Simulation summary

[r2SCAN] orthorhombic NbW in #67: electron-phonon coupling parameter = 0.365, electron MFP at 300 K = 10.90 nm
[MS0] tetragonal FNZn2 in #141: V/N = 11.2 Å3/atom
[Stillinger-Weber (force field)] monoclinic CdS3Zn2 in #9, at 2 GPa: V/N = 20.8 Å3/atom
[MACE-MPA-0 (machine-learned potential)] monoclinic LiNb3O8 in #15 (remark: without LO-TO splitting): highest phonon wavenumber at q = 0 (without LO–TO splitting) = 838 1/cm
[HSE06] Zr2VRh in P4/mmm: C44 = 65.31 GPa
[r2SCAN+D3(BJ)] CsZn2BO3Cl2 in R32: formation energy = -2.05 eV atom⁻¹
[PET-MAD-S 1.6+D3(BJ) (machine-learned potential)] orthorhombic ordered Ga0.5Al0.5Sb in #26 (remark: without LO-TO splitting): highest phonon wavenumber at q = 0 (without LO–TO splitting) = 323 1/cm
[r2SCAN] rhombohedral F6NiSn in #148, at 10 GPa: lowest ω_opt(Γ) (< 0 if imaginary) = 152.0 1/cm
[LDA (VWN)] cubic O3Re: N(E) within ~0.2 eV of EF = 0.219 states/eV per atom, average electron speed at the Fermi level = 8.727 10⁵ m/s
[PET-MAD-S 1.6 (machine-learned potential)] rhombohedral CHf2S in #166: bulk modulus K = 167 GPa
[PBEsol] Mg4AlSn in P4/mmm: lowest ω_opt(Γ) (< 0 if imaginary) = 95.88 1/cm
[vdW-DF2] tetragonal AgAl2CuSe4 in #82: reciprocal of the direction-averaged inverse hole effective mass = 0.333 m₀, Voigt–Reuss–Hill shear modulus = 20.16 GPa, VRH-averaged elastic modulus E = 53.04 GPa, C11 = 66.00 GPa, C12 = 37.78 GPa
[LDA] orthorhombic AgPt3 in #65: N(E) within ~0.2 eV of EF = 0.852 states/eV per atom, average electron speed at the Fermi level = 4.940 10⁵ m/s
[LDA] monoclinic ordered Ta0.5Nb0.5Pt5 in #12 (remark: doubtful: it includes the strain energy of another functional's geometry): mixing enthalpy with respect to Cmmm NbPt5 and Cmmm TaPt5 = -0.114 meV per atom
[SCAN+rVV10] monoclinic SSnTe in #12, +1.6% biaxial strain in the (100) plane: N(E) within ~0.2 eV of EF = 0.167 states/eV per atom
[MEAM (force field)] orthorhombic Fe3Ni2 in #71 (remark: without LO-TO splitting): highest phonon wavenumber at q = 0 (without LO–TO splitting) = 269 1/cm
[PET-MAD-S 1.6 (machine-learned potential)] Pb2SnS3 in Immm: formation energy = -0.61 eV atom⁻¹
[HSE06] Sc4CS2 in Cmmm: N(E) within ~0.2 eV of EF = 0.369 states/eV per atom
[r2SCAN] rhombohedral C2NbW2 in #166: N(E) within ~0.2 eV of EF = 0.397 states/eV per atom
[r2SCAN] orthorhombic Cl3FRb2V in #71, +0.8% uniaxial strain along [001] (remark: not the ground state): V/N = 25.4 Å3/atom
[HSEsol] tetragonal MoRh in #123: V/N = 14.0 Å3/atom
[DD-RSH-CAM] AgCNS in R3m: calculated bandgap energy = 4.83 eV; vs experiment: AgCNS (C2/c): band gap = 3.4 eV (powder, nanostructure, diffuse reflectance)
[WC] monoclinic Si4Ti2WZr in #6: N(E) within ~0.2 eV of EF = 0.574 states/eV per atom
[HSE06] tetragonal AgCuHgS4Sn in #82: calculated Eg (direct) = 0.835 eV